crystal	space group	measured	functional	remark	result
Rb3Sb2Br9	P-3m1	optical gap 2.48 eV (at an unstated temperature)	HSE06	-	calculated smallest valence-to-conduction band separation at the same k-point 2.33 eV
InSbO4	P2/c	InSbO4 (tetragonal, P42/mnm): density 6.89 g/cm³ (calculated from lattice parameters)	HSE06	-	calculated smallest valence-to-conduction band separation at the same k-point 3.12 eV; density 6.92 g cm⁻³; E_compound − E_competing phases 11 meV per atom
BaPb3S4	I4/mmm	-	HSE06	-	calculated smallest valence-to-conduction band separation at the same k-point 1.38 eV
double perovskite Sr2DyNbO6	-	-	r2SCAN	4f levels left out	calculated smallest valence-to-conduction band separation at the same k-point 3.88 eV
Cs3Bi2Cl9	P-3m1	Cs3Bi2Cl9 (Pnma): smallest direct gap 4.42 eV (295 K, continuum onset)	HSE06	-	calculated smallest valence-to-conduction band separation at the same k-point 3.84 eV
CsBrF2	P4/mmm	-	HSE06	-	calculated smallest valence-to-conduction band separation at the same k-point 4.33 eV; density 3.77 g cm⁻³; E_compound − E_competing phases 40 meV per atom
MnVTe2	R-3m	-	HSE06	-	calculated smallest valence-to-conduction band separation at the same k-point 1.86 eV
K2Li2Be3F10	P21212	-	HSE06	-	calculated smallest valence-to-conduction band separation at the same k-point 8.67 eV